First-principles data

In experiments on La1 Zn2 (Imma), the volume is 23.00 Å³/atom (diffraction). When La1 Zn2 in Imma, No. 74 is calculated with AM05, the average volume per atom is 21.2 Å³ per atom.
When ordered Ta₀.₅Nb₀.₅O₂ in Pmn2₁, No. 31 is calculated with WC (remark: doubtful: it includes the strain energy of another functional's geometry), the E_form is -2.64 eV atom⁻¹.
When Al1 Na1 Se2 in I4̄2d, No. 122 (with the lattice vectors of AgAlSe₂) is calculated with DFT (r2SCAN), the mh* (harmonic average over directions) is 1.714 mₑ.
When CsOsF6 in R-3m (+1% uniaxial strain along [1-100], other dimensions held) is calculated with hybrid DFT (HSE06) (remark: doubtful: two programs disagree under PBEsol), the mh* (harmonic average over directions) is 8.671 mₑ.
When C₃H₅NSe₂ in P1̄, No. 2 (with the lattice vectors of C₃H₅NS₂) is calculated with rVV10, the mh* (harmonic average over directions) is 0.871 mₑ.
When Ir1 Pb1 in P6₃/mmc, No. 194 is calculated with DFT (LDA), the density of states N(E) averaged over approximately EF ± 0.2 eV is 0.514 states/eV per atom and the ⟨vF⟩ is 5.835 10⁵ m/s.
We ran hybrid DFT (HSE06) on Ca1 F1 H1 in P4̄3m, No. 215 and found that its average volume per atom is 13.6 Å³ per atom.
When orthorhombic PbO (uniaxial [010] strain of +2%) is calculated with HSE06+BSE, the median energy of optical transitions is 4.629 eV.
We ran DFT (r2SCAN) on Ca3SiO in Imma (-1.5% biaxial strain in the (010) plane) and found that its elastic strain energy is 5.026 meV atom⁻¹ and its average in-plane stress (tensile positive) is -2.510 GPa.
We ran DFT (PBEsol) on Nb5 Ta2 in I4/mmm, No. 139 (-2% biaxial strain parallel to (001)) and found that its average volume per atom is 17.2 Å³ per atom.
We ran hybrid DFT (HSE06) on K2 Te5 in C2/m, No. 12 and found that its mean K-site bond distance (CN = 10) is 3.832 Å.
When N8 Y5 Zr3 in R3̄m, No. 166 is calculated with DFT (r2SCAN), the lattice parameter a is 6.718 Å, the c lattice constant is 16.55 Å, the ρ_calc is 6.392 g/cc and the average nearest-neighbor distance is 2.346 Å.
We ran hybrid DFT (HSE06) on Ge1 Se4 Sn2 Zn1 in Pm, No. 6 (remark: doubtful: it includes the strain energy of another functional's geometry) and found that its E_form is -0.42 eV atom⁻¹.
We ran DFT (PBEsol) on PdTiNi2Ge2 in P-6m2 and found that its density of states N(E) averaged over approximately EF ± 0.2 eV is 0.748 states/eV per atom.
We ran DFT (PBEsol) on Cr2 Mn1 Se6 Si1 in R3, No. 146 and found that its density of states N(E) averaged over approximately EF ± 0.2 eV is 0.408 states/eV per atom, its spin polarization near EF is 49.49 % and its maximum site-projected spin moment is 3.486 μB.
We ran DFT (PBEsol) on MgZrTe2 in P63/mmc and found that its average volume per atom is 24.5 Å³ per atom.